DFT results

MACE-MPA-0 (machine-learned potential) predicts that Pb₂BiTaO₆ (space group Pmna) (remark: without LO-TO splitting) has a top zone-centre optical mode of 689 cm^-1.
PBEsol predicts that BaSrZr₂O₆ (space group Amm2) (remark: without LO-TO splitting) has a top zone-centre optical mode of 754 cm^-1.
r2SCAN predicts that Cd₃MgZn₂O₆ (space group P31m) (-0.5% strain applied along the [11-20] axis) (remark: without LO-TO splitting) has a top zone-centre optical mode of 559 cm^-1.
SevenNet-0 (machine-learned potential) gives InGa₄N₃Sb₂ (space group Cm) (remark: without LO-TO splitting) a top zone-centre optical mode of 393 cm^-1.
PBE gives ordered Hf₀.₅Zr₀.₅ (space group P-6m2) (+1% isotropic strain within the (0001) plane) (remark: without LO-TO splitting) a top zone-centre optical mode of 130 cm^-1.
PBE predicts that TlO₄F (space group F-43m) (remark: without LO-TO splitting) has a top zone-centre optical mode of 607 cm^-1.
MACE-MPA-0 (machine-learned potential) gives Mg2TiSiO6 (space group R3) (remark: without LO-TO splitting) a top zone-centre optical mode of 718 cm^-1.
PBE gives wurtzite AlN (space group P63mc) (+2% uniaxial strain along [0001]) (remark: without LO-TO splitting) a top zone-centre optical mode of 692 cm^-1. As measured, AlN (F-43m) has a highest zone-centre phonon of 646 cm⁻¹ (film, infrared spectroscopic ellipsometry).
GFN1-xTB (tight binding) gives GeSi4C4Sn (space group P3m1) (remark: without LO-TO splitting) a top zone-centre optical mode of 763 cm^-1.
PBEsol gives CsNiCl3-type cesium cadmium bromide (+1.8% [11-20]/[1-100] shear strain) (remark: without LO-TO splitting) a top zone-centre optical mode of 183 cm^-1.
revPBE gives Zn2AsI (space group P-6m2) (at 0.5 GPa) (remark: without LO-TO splitting) a top zone-centre optical mode of 203 cm^-1.
PBEsol gives NiAs-type ZrTe (space group P63/mmc) (remark: without LO-TO splitting) a top zone-centre optical mode of 201 cm^-1.